DFT results

We ran SevenNet-l3i5 (machine-learned potential) on Be2HgZnTe4 (space group Cm) (remark: without LO-TO splitting) and found that its ω_max(Γ) is 389 cm-1.
When ordered Sn0.3Ge0.3Si0.4 (space group R3m) is calculated with PET-OMat-S (machine-learned potential) (remark: without LO-TO splitting), the ω_max(Γ) is 399 cm-1.
When AgAlO2 (space group I-42d) is calculated with LDA (remark: without LO-TO splitting), the ω_max(Γ) is 829 cm-1. In experiments on AgAlO2 (3-layer polytype, R-3m), the highest zone-centre phonon is 711 cm⁻¹ (powder, Raman).
When NbRh2Al3 (space group P4/mmm) (+2% biaxial strain in the (001) plane) is calculated with PET-OMat-S (machine-learned potential) (remark: without LO-TO splitting), the ω_max(Γ) is 364 cm-1.